{"compound": "palladium nickel arsenide PdNiAs", "space_group": "P-62m", "method": "r²SCAN", "formation energy [eV per atom]": -0.32}
{"compound": "francium strontium fluoride FrSr2F5", "space_group": "I4/mmm", "method": "HSE06", "cell volume per atom [Å³/atom]": 21.3}
{"compound": "zirconium titanium niobium nitride ZrTiNb2N4", "space_group": "Pmmm", "system": "on the lattice of ZrTiV2N4", "method": "HSE06", "calculated Eg [eV]": 0.00}
{"compound": "HfTiSe2Te2", "space_group": "Pm", "system": "+1.5% biaxial strain in the (100) plane, other dimensions held", "method": "LDA", "calculated Eg [eV]": 0.00}
{"compound": "Be2STe", "space_group": "I-42d", "method": "PET-OMat-S (machine-learned potential)", "cell volume per atom [Å³/atom]": 18.2}
{"compound": "AsSb3Se2Te4", "space_group": "R3m", "method": "vdW-DF-cx", "remark": "doubtful: it includes the strain energy of another functional's geometry", "formation energy [eV per atom]": -0.16}
{"compound": "thortveitite-type Sc2Ge2O7", "space_group": "C2/m", "system": "-1.5% biaxial strain in the (100) plane", "method": "HSE06", "remark": "without LO-TO splitting", "highest phonon wavenumber at q = 0 (without LO–TO splitting) [cm^-1]": 1046}
{"compound": "Sb2Te3 (diantimony tritelluride)", "space_group": "I41md", "system": "on the lattice of In2Te3", "method": "HSE06", "calculated Eg [eV]": 0.41, "lab value": "unstrained Sb2Te3 (tetradymite, R-3m): band gap 0.3 eV (298 K)"}
{"compound": "ZnSnAsSb", "space_group": "I212121", "method": "r²SCAN", "lowest Γ-point phonon frequency excluding acoustic modes (imaginary reported as negative) [cm^-1]": 55.83, "orientation-averaged phonon thermal conductivity at 300 K [W/m-K]": 11.27, "directionally averaged lattice thermal conductivity at 300 K without isotope scattering [W/m-K]": 11.51}
{"compound": "nickel gallium arsenide Ni6GaAs", "space_group": "P4/mmm", "method": "HSE06", "calculated Eg [eV]": 0.00}
{"compound": "Mg2Si2PSbAs2", "space_group": "C2", "system": "-3% biaxial strain in the (001) plane", "method": "PBEsol", "remark": "without LO-TO splitting", "highest phonon wavenumber at q = 0 (without LO–TO splitting) [cm^-1]": 477}
{"compound": "Mn2VAl3", "space_group": "P4/mmm", "method": "PBEsol", "calculated Eg [eV]": 0.00}
{"compound": "CuS (copper(II) sulphide)", "space_group": "P63mc", "system": "+2.4% biaxial strain in the (0001) plane", "method": "PET-OMat-S (machine-learned potential)", "cell volume per atom [Å³/atom]": 18.0, "lab value": "unstrained CuS (P63/mmc): volume 17.01 Å³/atom (diffraction)"}
{"compound": "NbSe2Br2", "space_group": "C2/m", "method": "HSE06+D3", "calculated Eg [eV]": 1.88}
{"compound": "Ga4Sn2TeS", "space_group": "I-4", "method": "TM", "cell volume per atom [Å³/atom]": 26.9}
{"compound": "cesium silver rhodium chloride Cs2AgRhCl6", "space_group": "P-3m1", "system": "+1% biaxial strain in the (10-10) plane", "method": "HSE06", "calculated Eg [eV]": 2.56}
{"compound": "tin titanium oxide SnTiO3", "space_group": "P21/m", "method": "PBEsol", "remark": "doubtful: two programs disagree under PBEsol", "orientation-averaged phonon thermal conductivity at 300 K [W/m-K]": 3.103, "directionally averaged lattice thermal conductivity at 300 K without isotope scattering [W/m-K]": 3.119}
{"compound": "Ni3Ga2Al", "space_group": "P4/mmm", "method": "PET-OMat-S (machine-learned potential)", "cell volume per atom [Å³/atom]": 12.2}
{"compound": "titanium mercury chloride Ti2HgCl4", "space_group": "C2/m", "method": "rVV10", "remark": "without LO-TO splitting", "highest phonon wavenumber at q = 0 (without LO–TO splitting) [cm^-1]": 382}
{"compound": "Cs2Cu2Cl2IBr", "space_group": "Amm2", "method": "PET-MAD-S 1.6 (machine-learned potential)", "cell volume per atom [Å³/atom]": 31.9}
{"compound": "lanthanum scandium tantalum oxide LaScTa2O8", "space_group": "C2", "method": "SG4", "remark": "doubtful", "directional harmonic mean hole mass ⟨1/mh*⟩⁻¹ [m0]": 2.456}
{"compound": "hcp elemental rhodium", "system": "at 4 GPa", "method": "MEAM (force field)", "cell volume per atom [Å³/atom]": 13.5, "lab value": "Rh (Fm-3m) at ambient pressure: volume 13.75 Å³/atom (diffraction)"}
{"compound": "CdZn4S4Te", "space_group": "R3m", "method": "HSE06", "formation energy [eV per atom]": -0.81}
{"compound": "calcium palladium bismuth oxide CaPdBi2O6", "space_group": "R3", "method": "r²SCAN", "cell volume per atom [Å³/atom]": 14.1}
{"compound": "magnesium palladium antimonide Mg2Pd3Sb", "space_group": "P-3m1", "method": "PBEsol", "lowest Γ-point phonon frequency excluding acoustic modes (imaginary reported as negative) [cm^-1]": 73.05, "ab-plane electron-phonon resistivity at 300 K [μΩ cm]": 18.62, "phonon contribution to the c-axis resistivity at 300 K [μΩ cm]": 17.39, "electron-phonon mass enhancement parameter λ": 0.482, "electron mean free path at 300 K [nm]": 7.328}
{"compound": "sodium lithium sulfide NaLiS", "space_group": "P42/mmc", "method": "r²SCAN", "calculated Eg [eV]": 3.79}
{"compound": "InGa7Se6S2", "space_group": "P3m1", "system": "-1% uniaxial strain along [11-20]", "method": "r2SCAN+D3(BJ)-ATM", "cell volume per atom [Å³/atom]": 24.4}
{"compound": "Ir3Pb2Al", "space_group": "P4/mmm", "system": "on the lattice of Ir3Ga2Al", "method": "HSE06", "calculated Eg [eV]": 0.00}
{"compound": "AlB2PAs2", "space_group": "Imm2", "system": "at 10 GPa", "method": "SCAN", "calculated lowest direct bandgap [eV]": 1.443}
{"compound": "Sc2SeS", "space_group": "R-3m", "method": "PET-OMat-S (machine-learned potential)", "GH [GPa]": 42.93, "Hill-averaged Young's modulus [GPa]": 110.5, "relative total energy (R3m phase taken as zero) [meV atom⁻¹]": 6.27, "νH": 0.287, "polycrystalline longitudinal sound velocity [km s⁻¹]": 5.755, "shear sound speed (polycrystalline) [km s⁻¹]": 3.145}
{"compound": "lanthanum manganese oxide La2MnO4", "space_group": "I4/mmm", "method": "HSE06", "cell volume per atom [Å³/atom]": 14.4}
{"compound": "K2ScSbS4", "space_group": "P2/m", "method": "r²SCAN", "average electron effective mass [m0]": 0.90}